{"compound": "Ge5Si3", "space_group": "P3m1", "system": "neutral Li in an interstitial position, 32-atom cell, Ge-rich", "method": "PBE", "defect formation energy [eV]": 0.20}
{"compound": "SnHf2SiO8", "space_group": "I-4m2", "method": "PBEsol", "electron effective mass [m₀]": 0.53}
{"compound": "Al2PAs", "space_group": "P3m1", "system": "(11-20) facet, 9.9 Å film", "method": "PBE", "E_vac − E_VBM [eV]": 5.56}
{"compound": "W", "space_group": "Im-3m", "system": "(111) facet, 10.0 Å film", "method": "EAM (force field)", "surface energy σ [J/m^2]": 3.33, "experimental value": "W (Im-3m): mean surface energy = 3 J/m²"}
{"compound": "C49 TiSi2", "space_group": "Cmcm", "method": "PBE", "density of states N(E) averaged over approximately EF ± 0.2 eV [states/eV per atom]": 0.272}
{"compound": "AgCo", "space_group": "P4/nmm", "system": "(110) facet, 5.8 Å film", "method": "PBEsol", "surface energy σ [J/m^2]": 1.62}
{"compound": "Zn3Hg2S4Se", "space_group": "R3m", "system": "(11-20) facet, 4.0 Å film", "method": "HSE06", "theoretical bandgap energy [eV]": 2.87}
{"compound": "wurtzite GaN", "space_group": "P63mc", "system": "(10-10) surface, 11.2 Å film", "method": "PBE", "mean nearest-neighbor separation [Å]": 1.913, "geometric slab thickness excluding atomic radii [Å]": 9.257, "shortest nearest-neighbor distance [Å]": 1.830}
{"compound": "HgCdSTe", "space_group": "R3m", "system": "substitutional Se on the Te site, 1 in 7", "method": "PBEsol", "substitution energy [eV]": -0.43}
{"compound": "SnZrGe2O8", "space_group": "P-1", "method": "PBE", "theoretical bandgap energy [eV]": 2.25}
{"compound": "NaTl-type ZnLi", "method": "PET-OMat-S (machine-learned potential)", "heat of formation [eV/atom]": -0.23}
{"compound": "HfSrO3", "space_group": "Imma", "method": "PBEsol", "theoretical bandgap energy [eV]": 3.87, "experimental value": "HfSrO3 (cubic perovskite, Pm-3m): band gap = 6.1 eV"}
{"compound": "beta-InSe", "space_group": "P63/mmc", "system": "sheet, 3 layers", "method": "LDA", "theoretical smallest valence-to-conduction band gap at the same k-point [eV]": 0.724, "experimental value": "bulk InSe (P63/mmc): band gap = 1.28 eV"}
{"compound": "Sn2S2SeTe", "space_group": "P3m1", "method": "RPBE+D3", "density of states N(E) averaged over approximately EF ± 0.4 eV [states/eV per atom]": 0.229}
{"compound": "ReSTe", "space_group": "F-43m", "system": "(001) facet, 15.0 Å film", "method": "PET-MAD-S 1.6 (machine-learned potential)", "surface energy σ [J/m^2]": 0.59}
{"compound": "SnHfO4", "space_group": "P2/c", "system": "(001) facet, 5.3 Å film", "method": "PBE+rVV10L", "E_vac − E_VBM [eV]": 5.95}
{"compound": "wurtzite ZnS", "space_group": "P63mc", "system": "(11-20) surface, 3.8 Å film", "method": "HSE06@PBE", "theoretical bandgap energy [eV]": 4.24, "experimental value": "bulk ZnS (2H, P63mc): band gap = 3.91 eV (2 K, gap at Gamma)"}
{"compound": "NbRb3O8", "space_group": "I-42m", "method": "vdW-DF2", "theoretical maximum gap around the Fermi energy [eV]": 2.789, "theoretical highest occupied to lowest unoccupied eigenvalue gap [eV]": 2.789}
{"compound": "GeSiC2", "space_group": "R3m", "system": "neutral Si on the C site (site 2 of 2), 28-atom cell", "method": "HSE06@PBE", "theoretical maximum gap around the Fermi energy [eV]": 1.105, "theoretical highest occupied to lowest unoccupied eigenvalue gap [eV]": 1.105}
{"compound": "Sn4Si3GeO16", "space_group": "Immm", "method": "PBEsol", "B0 [GPa]": 233}
{"compound": "beta-Sn3N4", "space_group": "P63/m", "system": "(0001) surface, 5.2 Å film", "method": "PBE", "electron work function [eV]": 5.79}
{"compound": "AlCu2Ni", "space_group": "P3m1", "system": "(11-20) facet, 5.3 Å film", "method": "EAM (force field)", "surface energy σ [J/m^2]": 1.58}
{"compound": "LaSrI4", "space_group": "C2/c", "system": "(001) facet, 9.3 Å film", "method": "PBE", "surface energy σ [J/m^2]": 0.28}
{"compound": "TlLiGe", "space_group": "P63mc", "system": "(10-10) facet, 11.7 Å film", "method": "MACE-MPA-0 (machine-learned potential)", "surface energy σ [J/m^2]": 0.31}
{"compound": "Cd2SSe", "space_group": "P3m1", "system": "neutral Se on the S site (site 2 of 2), 32-atom cell", "method": "PBE0@PBE", "theoretical maximum gap around the Fermi energy [eV]": 2.267, "theoretical highest occupied to lowest unoccupied eigenvalue gap [eV]": 2.267}
{"compound": "Al2Li3", "space_group": "R-3m", "method": "PBE", "lattice parameter a [Å]": 4.449, "lattice constant c [Å]": 14.10, "experimental value": "a = 4.482, c = 14.18 Å (powder X-ray diffraction)"}
{"compound": "La2Ni2In", "space_group": "P4/mbm", "system": "(101) surface, 5.2 Å film", "method": "PBE", "electron work function [eV]": 2.62}
{"compound": "Na2SO4-V", "system": "substitutional F on the O site, 1 in 16", "method": "PBEsol", "theoretical maximum gap around the Fermi energy [eV]": 2.931, "theoretical highest occupied to lowest unoccupied eigenvalue gap [eV]": 0.929}
{"compound": "Ca2SnHfO6", "space_group": "P4mm", "method": "MACE-MPA-0 (machine-learned potential)", "heat of formation [eV/atom]": -2.86}
{"compound": "ThSb2", "space_group": "P4/nmm", "system": "(100) facet, 10.9 Å film", "method": "rev-vdW-DF2", "remark": "doubtful: it includes the strain energy of another functional's geometry", "surface energy σ [J/m^2]": 1.21}
{"compound": "TaMoO4", "space_group": "P-421m", "method": "LDA", "heat of formation [eV/atom]": -2.69}
{"compound": "Y2AlSi2", "space_group": "Immm", "method": "PBEsol", "density of states N(E) averaged over approximately EF ± 0.2 eV [states/eV per atom]": 0.483}